Simulation summary

iron diantimonide (space group I4/mcm) by r2SCAN meta-GGA → volume per atom 20.5 Å3/atom; vs measured: FeSb2 (Pnnm): volume = 20.32 Å³/atom (diffraction)
CaBi4Si3O13 (space group P63) by r2SCAN shifted to the HSE06 gap → long-wavelength limit of the optical refractive index n∞ 2.05, ε_inf 4.19, RI at 589 nm 2.10, double refraction at long wavelengths 0.030, refractive-index anisotropy at 589 nm 0.037, Abbe number (νd) 29
C6HF3N4 (space group P212121) by r2SCAN+rVV10 → volume per atom 12.4 Å3/atom; vs measured: volume = 13.06 Å³/atom (110 K, diffraction)
Ba2BiAlSe5 (space group Cmc21) by r2SCAN+rVV10 → mean atoms-in-molecules (AIM) basin volume for Ba 26.8 Å³, mean atoms-in-molecules (AIM) basin volume for Bi 24.0 Å³, mean atoms-in-molecules (AIM) basin volume for Al 6.7 Å³, mean atoms-in-molecules (AIM) basin volume for Se 36.5 Å³
W2CoRh (space group I4/mmm) by r2SCAN meta-GGA → CIELAB lightness 84, colour parameter a* 0.00, CIELAB b* 3, C* 3
La2In (space group Pnma) by r2SCAN meta-GGA → Drude plasma energy ħΩ_p 1.89 eV, square root of the mean-square Fermi velocity 2.15 ×10⁵ m/s, ρ0 × λ 33.3 ×10⁻¹⁶ Ω m², minimum unscreened plasma frequency 1.82 eV, ħω_p (max) 1.98 eV, ρλ product along the best axis 31.2 ×10⁻¹⁶ Ω m²
BaSrTaN3 (space group C2/c) by r2SCAN meta-GGA → distance to the convex hull 56 meV per atom, energy of cohesion 5.64 eV/atom, crystal density 7.07 g/cc, ΔEf with SOC -1.281 eV/atom
K2NpTe3 (space group C2/m) by r2SCAN+rVV10 → E_form -1.27 eV/atom
K2Tl3InI6 (space group C2/m) by r2SCAN+rVV10 → volume per atom 42.2 Å3/atom
Sr2Au15In2 (space group R-3m) by r2SCAN meta-GGA → unscreened Drude plasma energy 4.49 eV, lowest of the three principal unscreened plasma energies 4.02 eV, −Re(ε)/Im(ε) at a wavelength of 633 nm 0.98, solar absorptance αs (opaque) 29 %, daylight transmittance of a 10 nm film 37 %, hyperbolic spectral bandwidth Δ(ħω) 0.00 eV
Hf(HPO4)2·H2O (space group P21/c) by r2SCAN+rVV10 shifted to the HSE06 gap → long-wavelength limit of the optical refractive index n∞ 1.62, ε_inf 2.62, RI at 589 nm 1.63, double refraction at long wavelengths 0.023, refractive-index anisotropy at 589 nm 0.024, Abbe number (νd) 69
Ni7GaGe2 (space group I4/mmm) by r2SCAN meta-GGA → volume-normalized absorption cross section of a small nanosphere in water (400–700 nm) 21 μm²/μm³, volume-normalized absorption cross section of a small nanosphere in water (700–1350 nm) 4.0 μm²/μm³